DFT results

According to HSE, trigonal ZrPd₂O₆ (P-31m) has a calculated E_g^dir of 2.899 eV, a Voigt–Reuss–Hill shear modulus of 101.1 GPa, an E_VRH of 264.2 GPa, an elastic stiffness constant C11 of 377.8 GPa, an elastic stiffness constant C12 of 177.1 GPa and an elastic stiffness constant C13 of 180.2 GPa.
At the HSE level, CuInSnS₄ thiospinel (Imma) shows a calculated E_g^dir of 1.520 eV. Experiment gives CuInSnS4 (I-4) a band gap of 1.4 eV (nanostructure, UV-vis absorption).
According to HSE06+D3, monoclinic Nb₂Te₉ (C2/c) has a calculated E_g^dir of 1.066 eV.
At the HSE level, Zn2PN3 (Cmc21) (-1.2% uniaxial strain along [100]) shows a calculated E_g^dir of 4.984 eV, an orientationally averaged effective hole mass (harmonic average) of 0.820 m_0, a ΔE vs. the undeformed cell of 1.402 meV/atom and a uniaxial stress σ (positive in tension) of -3.521 GPa.
According to GW (G0W0@HSE06), orthorhombic Cs₂Na₂HfS₄ (C222) has a calculated E_g^dir of 5.188 eV.
At the HSEsol level, WS2 (P-6m2) shows a calculated E_g^dir of 2.400 eV and an orientationally averaged effective hole mass (harmonic average) of 0.803 m_0. When WS2 (phase not stated) is measured, the smallest direct gap is 2.06 eV (77 K, A exciton transition energy, exciton binding not added). When WS2 (single layer, P63/mmc) is measured, the hole mass is 0.39 m_e (monolayer, film, 300 K, parabolic fit of ARPES bands).
At the HSE level, Li3PO4 (I-42m) shows a calculated E_g^dir of 8.671 eV. In the lab, Li3PO4 (Pnma) shows an optical gap of 8.16 eV (single crystal, 293 K, optical absorption edge at K = 100 cm-1).
At the WC level, cubic LiPbBr₃ (Pm-3m) shows a calculated E_g^dir of 1.382 eV.
At the DD-r2SCANH level, tetragonal Na₂ZnSiSe₄ (I-42m) shows a calculated E_g^dir of 3.072 eV and a 50th-percentile optical transition energy of 7.470 eV.
At the DD-RSH-CAM level, ScPO4 (P6222) shows a calculated E_g^dir of 9.525 eV.
At the r²SCAN level, hexagonal WSe₂ (P-6m2) (+3.6% shear strain between [11-20] and [1-100]) shows a calculated E_g^dir of 1.632 eV. Experiment gives unstrained WSe2 (P63/mmc) a smallest direct gap of 1.62 eV (300 K, piezoreflectance).
At the HSE level, La3YAl2O9 (P3m1) shows a calculated E_g^dir of 4.000 eV and an orientationally averaged effective hole mass (harmonic average) of 3.804 m_0.
According to revPBE0, orthorhombic MgHg₃S₂Se₂ (Fmm2) has a calculated E_g^dir of 1.688 eV.
At the r²SCAN level, MgCu2SiSSe3 (Cm) (+1.6% biaxial strain in the (001) plane) shows a calculated E_g^dir of 1.408 eV.
According to GW (G0W0@HSE06), orthorhombic In₂Ga₃As₅ (Imm2) (+3% biaxial strain in the (001) plane) has a calculated E_g^dir of 0.600 eV. Experiment gives Ga0.6In0.4As (alloy, F-43m) a band gap of 0.9 eV (polycrystal, direct, n-type, extrapolated to 0 K, optical absorption).
At the HSE level, tetragonal Rb₂GeBr₄ (I4/mmm) (on the lattice of Cs2GeBr4) shows a calculated E_g^dir of 1.869 eV.